cubic Ca2NF(001) surface (space group #227), 9.9 Å thick | PET-MAD-S 1.6 (machine-learned potential) | specific surface energy: 0.7 J/m²
tolovkite (IrSbS), fluorine atom occupying a sulfur lattice site, 1 of 8 replaced | r²SCAN (remark: doubtful: the moment doesn't fit the electron count, so bands are partly filled on this k-mesh) | calculated largest spacing between adjacent energy levels near the Fermi level: 0.410 eV | calculated electronic gap between occupied and empty levels: 0.000 eV
monoclinic Ga6Co5Fe (space group #12), silicon atom occupying a gallium lattice site (next to 6 Co and 2 Fe), 1 of 12 replaced | HSE | substitutional energy: -0.4 eV
rhombohedral Cd3Mg2Te5(11-20) surface (space group #160), 4.6 Å thick | HSE | calculated Eg^dir: 3.064 eV; vs experimental value: Cd0.6Mg0.4Te (alloy, F-43m): band gap 2.35 eV (film, 5 K)
tetragonal CuZrSiP (space group #129), neutral antisite phosphorus on the silicon sublattice, 32 atoms per supercell | GGA-PBEsol (remark: doubtful) | density of states N(E) averaged over approximately EF ± 0.4 eV: 0.224 states/eV per atom
La3AlS6 (space group R3) | HSE | bulk modulus B: 63 GPa
monoclinic PbMg7Ge4 (space group #12), dopants on nearby sites | LAK | density of states N(E) averaged over approximately EF ± 0.4 eV: 0.269 states/eV per atom
monoclinic Ni2Pt3Co(100) surface (space group #12), 19.4 Å thick | DFT-LDA (remark: doubtful: it includes the strain energy of another functional's geometry) | specific surface energy: 2.4 J/m²
monoclinic Na3Fr2Br5(010) surface (space group #12), 9.3 Å thick | HSE12 | VBM depth below vacuum: 6.9 eV
monoclinic Ga2In2Se3Te (space group #6), nanosheet, thickness 1 layer | HISS | calculated energy band gap: 2.5 eV
orthorhombic Zn3Sr4Si (space group #25), gallium atom occupying a zinc lattice site (site 1 of 3), 1 of 12 replaced | HSE | substitutional energy: -0.5 eV
CaMnGe2O7 (space group C2), F substituting for O (site 2 of 4), 1 in 21 | GGA-PBEsol | calculated largest spacing between adjacent energy levels near the Fermi level: 0.588 eV | calculated electronic gap between occupied and empty levels: 0.588 eV